Simulation summary

DFT-PBE predicts that orthorhombic ordered Hf<sub>0.5</sub>Ti<sub>0.5</sub>O<sub>2</sub> (P2<sub>1</sub>2<sub>1</sub>2) (under biaxial strain of -2% in the (001) plane) (remark: doubtful) has an energy relative to the unstrained structure of 9.720 meV/atom.
SevenNet-l3i5 (machine-learned potential) predicts that rhombohedral Al<sub>2</sub>HfO<sub>6</sub>Sr (R32) has a lowest zone-centre optic mode frequency (negative when imaginary) of -230.1 cm-1.
PBE+D3(BJ) gives trigonal HfS<sub>4</sub>Sn (P-3m1) (under biaxial strain of -0.8% in the (0001) plane) (remark: without LO-TO splitting) a highest phonon wavenumber at q = 0 (without LO–TO splitting) of 361 cm-1.
r2SCAN+D3(BJ) predicts that trigonal ordered In<sub>0.75</sub>Ga<sub>0.25</sub>Te (P3m1) has a m<sub>e</sub>* of 0.11 mₑ.
DFT (r2SCAN) predicts that tetragonal Ge<sub>2</sub>Hf<sub>2</sub>NiPt (P-4m2) has a V/N of 17.8 Å^3/atom.
hybrid DFT (HSE06) gives trigonal PtSe<sub>2</sub>Te<sub>2</sub>Ti (P-3m1) (pressure: 3 GPa) a max. atomic spin moment m<sub>s</sub> of 0.295 μB.
DFT-PBE gives trigonal AlN<sub>3</sub>ScY (P3m1) a m<sub>e</sub>* of 0.29 mₑ.
DFT-PBEsol predicts that tetragonal CsMn<sub>2</sub>P<sub>2</sub> (I4/mmm) (under biaxial strain of -0.8% in the (001) plane) has a V/N of 20.2 Å^3/atom. In experiments on unstrained CsMn2P2 (I4/mmm), the volume is 23.87 Å³/atom (diffraction).
DFT-PBEsol predicts that monoclinic CSi<sub>3</sub> (Pm) has a V/N of 14.7 Å^3/atom.
DFT-PBE gives rhombohedral HfO<sub>6</sub>SnZn<sub>2</sub> (R3) ([0001]–[11-20] shear strain: +1.5%) an average distance from each atom to its closest neighbor of 2.004 Å, a shortest center-to-vertex distance in the Sn coordination polyhedron of 2.072 Å and a distance from Sn to its farthest first-shell neighbor of 2.119 Å.
MS2 predicts that rhombohedral strontium tin oxide (R-3) (remark: doubtful) has a hole effective mass (harmonic mean over directions) of 2.194 mₑ.
rigid-ion Morse (force field) gives cubic Ba<sub>2</sub>O<sub>6</sub>SnTi (Fm-3m) (under biaxial strain of +0.75% in the (110) plane) an energy relative to the unstrained structure of 1.509 meV/atom and a half-trace of the in-plane stress tensor (compression negative) of 2.378 GPa.
DFT (r2SCAN) gives Cs2MoNaF6 (Fm-3m) a V/N of 17.2 Å^3/atom.
SevenNet-0 (machine-learned potential) predicts that an atomically thin sheet of ordered GeAs<sub>0.5</sub>P<sub>0.5</sub> (+1.5% in-plane biaxial strain) has an energy relative to the unstrained structure of 2.154 meV/atom and a mean in-plane stress (σ<sub>xx</sub> + σ<sub>yy</sub>)/2 (negative in compression) of 0.661 N/m.
PET-OMAD-S (machine-learned potential) gives monoclinic GeN<sub>4</sub>Si<sub>2</sub> (Pm) (under biaxial strain of -2.25% in the (010) plane) an energy relative to the unstrained structure of 16.80 meV/atom and a half-trace of the in-plane stress tensor (compression negative) of -10.94 GPa.
PET-MAD-S 1.6 (machine-learned potential) predicts that orthorhombic C<sub>3</sub>Pb<sub>5</sub> (Pmm2) has a V/N of 23.3 Å^3/atom.
DFT-PBE predicts that tetragonal Ba<sub>2</sub>O<sub>6</sub>SnZr (P4/mmm) has a volumetric mass density of 6.500 g/cc, an average distance from each atom to its closest neighbor of 2.264 Å, a unit-cell edge length a of 4.213 Å, a length of lattice vector c of 8.355 Å and a Sn-site bond length averaged over the 6 nearest neighbours of 2.095 Å.
WC gives B2 cobalt monoaluminide (Pm-3m) a V/N of 11.2 Å^3/atom.
DFT (r2SCAN) gives HfNbC2 (P4/mmm) a formation energy of -0.92 eV atom⁻¹.
PBEsol+D3(BJ) gives GaAlAs2 (Cm) (+2% biaxial strain in the (001) plane) a hole effective mass (harmonic mean over directions) of 0.160 mₑ.
DFT-PBEsol predicts that hexagonal LuO<sub>6</sub>ScY<sub>2</sub> (P-6m2) has a low-frequency dielectric constant of 33.1.
PBE0@PBE gives Li2CdSnS4 (Pmn21) (+2.4% biaxial strain in the (001) plane) a calculated band gap E<sub>g</sub> of 3.52 eV. In experiments on unstrained Li2CdSnS4 (orthorhombic, Pmn21), the band gap is 3.26 eV.
DFT-PBEsol predicts that M'-yttrium orthotantalate (pressure: 5 GPa) has a calculated minimum vertical band gap of 4.326 eV. Experimentally, YTaO4 (C2/c) at ambient pressure has a band gap of 5.0 eV (transmittance).
DFT (LDA) gives monoclinic ordered AlTa<sub>0.5</sub>Nb<sub>0.5</sub>O<sub>4</sub> (Cm) (under biaxial strain of -0.75% in the (001) plane) a calculated minimum vertical band gap of 3.809 eV.
DFT-PBE predicts that cubic niobium(III) nitride (Fm-3m) has a V/N of 10.8 Å^3/atom. Experiment gives NbN (Fm-3m) a volume of 10.50 Å³/atom (diffraction).
DFT-PBEsol predicts that MgZnTe2 (R3m) has a volumetric mass density of 4.685 g/cc, an average distance from each atom to its closest neighbor of 2.669 Å, a unit-cell edge length a of 4.404 Å, a length of lattice vector c of 21.84 Å and a Te-site bond length averaged over the 4 nearest neighbours of 2.709 Å.
PET-OMat-S (machine-learned potential) gives hexagonal N<sub>3</sub>NbTaV (P-6) ((11-20) biaxial strain, ε<sub>∥</sub> = +3%, ε<sub>⊥</sub> = 0) an energy relative to the unstrained structure of 36.36 meV/atom and a half-trace of the in-plane stress tensor (compression negative) of 16.48 GPa.
DFT-PBE predicts that rhombohedral MoNa<sub>2</sub>O<sub>6</sub>Zr (R3) (remark: doubtful) has a hole effective mass (harmonic mean over directions) of 3.465 mₑ.
PET-MAD-S 1.6 (machine-learned potential) gives half-Heusler TiPtGe (F-43m) (-0.5% biaxial strain in the (111) plane) a V/N of 17.4 Å^3/atom.
DFT-PBE predicts that an atomically thin sheet of SSb<sub>2</sub>SeTe (remark: doubtful) has a conduction band minimum below the vacuum level of 4.15 eV.
vdW-DF-cx gives orthorhombic CuNiV (Imm2) (uniaxial [001] strain of -1.5%) (remark: doubtful: the k-mesh, or the interpolation on it, may be too coarse) a total DOS at the Fermi energy of 0.667 states/eV per atom.
PET-OMat-S (machine-learned potential) predicts that rhombohedral Cu<sub>3</sub>NiPt (R3m) (under biaxial strain of +1% in the (0001) plane) has an energy relative to the unstrained structure of 2.527 meV/atom and a half-trace of the in-plane stress tensor (compression negative) of 3.154 GPa.